Calculated properties

* ZnAlAsS (space group R3m): PET-MAD-S 1.6 (machine-learned potential) cell volume per atom 21.4 Å3/atom
* germanium (Ge) (space group I4/mmm, No. 139): Tersoff (force field) cell volume per atom 24.2 Å3/atom [measured: Ge (Fd-3m): volume 22.63 Å³/atom (298 K, diffraction)]
* BaMg3C4N8 (space group R-3m, No. 166): r2SCAN cell volume per atom 12.9 Å3/atom
* Rb2NaGaI4 (space group P2/m, No. 10): PBEsol cell volume per atom 40.3 Å3/atom
* Zn4S2SeTe (space group Pm, No. 6): PET-OMat-S (machine-learned potential) cell volume per atom 23.2 Å3/atom
* La2NiP2 (space group I4/mmm, No. 139), +3% equibiaxial strain in (100): CHGNet 0.3.0 (machine-learned potential) cell volume per atom 25.8 Å3/atom
* InAlBSb3 (space group Cm, No. 8): PET-MAD-S 1.6 (machine-learned potential) cell volume per atom 26.7 Å3/atom
* cadmium germanium nitride (CdGeN2) (space group I-42d, No. 122), +1.6% equibiaxial strain in (001): PBEsol cell volume per atom 13.1 Å3/atom
* TiP2O6F2 (space group P-3, No. 147): SevenNet-l3i5+D3(BJ) (machine-learned potential) cell volume per atom 13.3 Å3/atom
* SiGe3O8 (space group P-4), -2.4% biaxial strain in the (001) plane: r2SCAN50 cell volume per atom 15.3 Å3/atom
* Ga2AlBP4 (space group R3m, No. 160): r2SCAN cell volume per atom 18.2 Å3/atom
* Hg4Se3S (space group Amm2, No. 38): HSE06 cell volume per atom 30.2 Å3/atom